First-principles data

PET-OMat-S (machine-learned potential) gives SnSi3C2Ge2 in P3m1 (remark: doubtful: it includes the strain energy of another functional's geometry) a ΔE_f of 0.27 eV atom⁻¹.
GGA-PBEsol predicts that Cu5ZnO6 in No. 164 has a ΔE_f of -0.63 eV atom⁻¹.
SevenNet-l3i5 (machine-learned potential) predicts that TiBrCl in No. 129 has a lowest q = 0 optical phonon frequency ν_opt (minus sign if imaginary) of -90.28 cm^-1.
GGA-PBEsol gives NaO in No. 189 (remark: without LO-TO splitting) a highest optical phonon frequency at Γ of 869 cm^-1. As measured, it has a highest zone-centre phonon of 793 cm⁻¹ (powder, Raman spectroscopy).
GGA-PBEsol gives Sr2ZrSnO6 in No. 83 (+1% equibiaxial strain in (110)) a m_h* (harmonic average over directions) of 1.132 mₑ, a ΔE vs. the undeformed cell of 2.687 meV atom⁻¹ and an average of the two in-plane principal stresses (tension taken as positive) of 3.392 GPa.
BLYP+D3 gives In3Al5P8 in Cm a m_h* (harmonic average over directions) of 0.310 mₑ.
GGA-PBEsol predicts that Ga3Al3N5P in No. 8 (-1.5% equibiaxial strain in (001)) has a longest Al bond length in the first coordination shell of 1.922 angstrom and an ε_zz (z normal to the (001) plane) of 1.190 %.
r²SCAN predicts that CrPC in No. 166 (remark: doubtful: it includes the strain energy of another functional's geometry) has a ΔE_f of 0.60 eV atom⁻¹.
r²SCAN gives a sheet of MoSeTe an electron affinity χ of 3.98 eV.
PBE+D2 predicts that CdCl2-type MnCl2 (remark: not the ground state) has a ΔE_f of -1.15 eV atom⁻¹. Experiment gives it a formation enthalpy of -483.8 kJ/mol (298 K).
optB88-vdW predicts that LaInO3 in No. 167 (remark: doubtful: it includes the strain energy of another functional's geometry) has a ΔE_f of -2.74 eV atom⁻¹.
SCAN gives LuVCd in No. 42 (remark: doubtful: it includes the strain energy of another functional's geometry) a ΔE_f of -0.07 eV atom⁻¹.
rVV10 predicts that B2NP in No. 38 has a conduction-band effective mass of 0.48 mₑ.
GGA-PBE predicts that CaCdZn in Ima2 (-3% biaxial strain in the (001) plane) has a unit cell dimension a of 4.641 angstrom, a cell length b of 7.775 angstrom, a length of lattice vector c of 7.715 angstrom, a crystallographic density D_x of 5.199 g/cc, a nearest-neighbor distance averaged over all atoms of 2.812 angstrom and a distance from cadmium to the closest atom in its first coordination shell of 2.705 angstrom.
GGA-PBE predicts that ZnCr2Se4 in Fd-3m has a largest single-site spin moment (m_max) of 3.273 Bohr magnetons. Measurements on ZnCr2Se4 (Fd-3m) find an ordered moment of 3 μB (for Cr, 4.2 K).
GGA-PBE predicts that a 2D sheet of ordered Sn0.5Ge0.5Se0.5Te0.5 (in-plane uniaxial ε = -1.6%, ⊥ shortest lattice translation) (remark: doubtful) has an electron affinity χ of 3.17 eV.
PBE0 predicts that TiSiO4 in No. 65 has a computed energy gap of 3.41 eV.
r²SCAN predicts that ordered GaSe0.5S0.5 in No. 187 (-1.5% equibiaxial strain in (0001)) has a computed smallest valence-to-conduction band gap at the same k-point of 1.908 eV.
HSE predicts that rutile HfO2 has a computed energy gap of 5.66 eV. As measured, HfO2 (monoclinic, P21/c) has a band gap of 5.7 eV.
GGA-PBEsol predicts that HfZrNbN3 in No. 156 (+1.6% equibiaxial strain in (0001)) has a near-Fermi-level density of states (DOS, window half-width ≈ 0.2 eV) of 0.353 states/eV per atom, a ΔE vs. the undeformed cell of 8.083 meV atom⁻¹ and an average of the two in-plane principal stresses (tension taken as positive) of 7.191 GPa.
DFT-LDA predicts that MnTi2SnO6 in No. 146 (+2% equibiaxial strain in (0001)) has a total magnetic moment per atom of 0.50 Bohr magnetons per atom.
GGA-PBEsol gives TiTaSiGe in No. 47 (-4.5% equibiaxial strain in (001)) (remark: doubtful: the average over energy may be far from the value at the Fermi level itself, and can even change the other way) a near-Fermi-level density of states (DOS, window half-width ≈ 0.2 eV) of 0.526 states/eV per atom.
GGA-PBEsol gives FeSeO4 in No. 63 (remark: not the ground state) a crystallographic density D_x of 5.074 g/cc, a unit cell dimension a of 6.404 angstrom and an average distance from the Fe site to its 6 nearest neighbors of 1.878 angstrom.
mBJ gives Mg2ZnO3 in No. 164 a conduction-band effective mass of 0.40 mₑ.